DFT results

cinnabar-type HgSe (space group P3221), Pb substituting for Hg, 1 in 12; GW (G0W0 from r2SCAN); calculated width of the largest electronic gap close to E<sub>F</sub> 1.370 eV; calculated electronic gap between occupied and empty levels 1.370 eV [expt.: undoped HgSe (F-43m): band gap = 0.0 eV (zero-gap material)]
Ba<sub>2</sub>LaTaO<sub>6</sub> (barium lanthanum tantalum oxide) (space group #12), rubidium substitutional on barium (RbBa), dopant: Rb, 25%; optB88-vdW; calculated width of the largest electronic gap close to E<sub>F</sub> 3.700 eV; calculated electronic gap between occupied and empty levels 0.000 eV
Ba<sub>4</sub>AgAuO<sub>6</sub> (barium silver gold oxide) (space group #63); DD-RSH-CAM; calculated width of the largest electronic gap close to E<sub>F</sub> 3.910 eV; calculated electronic gap between occupied and empty levels 3.910 eV
Cs2MgH4 (space group I4/mmm), neutral O interstitial, 63-atom cell; HSE06; calculated width of the largest electronic gap close to E<sub>F</sub> 4.051 eV; calculated electronic gap between occupied and empty levels 4.051 eV
InGa<sub>3</sub>Al<sub>2</sub>N<sub>6</sub> (indium gallium aluminum nitride) (space group #5), silicon substitutional on nitrogen (SiN) (site 1 of 3), 1-in-18 replacement; HSE06 (remark: doubtful); calculated width of the largest electronic gap close to E<sub>F</sub> 1.062 eV
InGa<sub>5</sub>Al<sub>2</sub>P<sub>8</sub> (indium gallium aluminum phosphide) (space group #6), neutral hydrogen at an interstitial site (H<sub>i</sub>), 32-atom supercell; r2SCAN; calculated width of the largest electronic gap close to E<sub>F</sub> 1.318 eV; calculated electronic gap between occupied and empty levels 0.000 eV
MgNiP<sub>2</sub>O<sub>7</sub> (space group #5), neutral missing oxygen atom (VO) (site 3 of 4), 33-atom supercell; HSE06 (remark: doubtful); calculated width of the largest electronic gap close to E<sub>F</sub> 3.717 eV
Ca<sub>2</sub>MgO<sub>3</sub> (calcium magnesium oxide) (space group #71), sulfur substitutional on oxygen (SO) (site 2 of 2), 1-in-15 replacement; HSEsol; calculated width of the largest electronic gap close to E<sub>F</sub> 5.082 eV; calculated electronic gap between occupied and empty levels 5.082 eV
SnSi<sub>7</sub>C<sub>8</sub> (space group #42), phosphorus substitutional on silicon (PSi) (site 1 of 3), 1-in-14 replacement; TPSS; calculated width of the largest electronic gap close to E<sub>F</sub> 1.308 eV; calculated electronic gap between occupied and empty levels 0.000 eV
SrBi<sub>2</sub>O<sub>4</sub> (strontium bismuth oxide) (space group #166), lead substitutional on bismuth (PbBi), 1-in-8 replacement; r2SCAN+D3(BJ); calculated width of the largest electronic gap close to E<sub>F</sub> 1.759 eV; calculated electronic gap between occupied and empty levels 0.318 eV
MnTiVSe<sub>4</sub> (manganese titanium vanadium selenide) (space group #1), zirconium substitutional on titanium (Zr<sub>Ti</sub>), 1-in-4 replacement; r2SCAN; calculated width of the largest electronic gap close to E<sub>F</sub> 0.214 eV; calculated electronic gap between occupied and empty levels 0.214 eV
wurtzite InAs; mBJ; calculated width of the largest electronic gap close to E<sub>F</sub> 0.600 eV; calculated electronic gap between occupied and empty levels 0.600 eV [expt.: InAs (wurtzite, P63mc): band gap = 0.44 eV (nanostructure, 300 K, polarized photocurrent spectroscopy)]
Cd<sub>3</sub>ZnS<sub>4</sub> (cadmium zinc sulfide) (space group #38), neutral oxygen at an interstitial site (O<sub>i</sub>), 32-atom supercell; DD-RSH-CAM; calculated width of the largest electronic gap close to E<sub>F</sub> 2.835 eV; calculated electronic gap between occupied and empty levels 2.835 eV
Na<sub>3</sub>InCl<sub>6</sub> (sodium indium chloride) (space group #148), neutral missing chlorine atom (VCl), 30-atom supercell; DD-RSH-CAM; calculated width of the largest electronic gap close to E<sub>F</sub> 3.066 eV; calculated electronic gap between occupied and empty levels 2.829 eV; total spin magnetic moment of the cell 1 Bohr magnetons; maximum local spin moment 0.420 Bohr magnetons
B3Si (space group Imma), Se substituting for Si (site 1 of 2), 1 in 16; HSE06 (remark: doubtful: the cell isn't fully relaxed); calculated width of the largest electronic gap close to E<sub>F</sub> 1.679 eV; calculated electronic gap between occupied and empty levels 1.679 eV [expt.: undoped B3Si (Imma): band gap = 2.0 eV (diffuse reflectance)]
alpha-SrSiO3 (space group C2/c); evGW0@PBEsol; calculated width of the largest electronic gap close to E<sub>F</sub> 7.349 eV; calculated electronic gap between occupied and empty levels 7.349 eV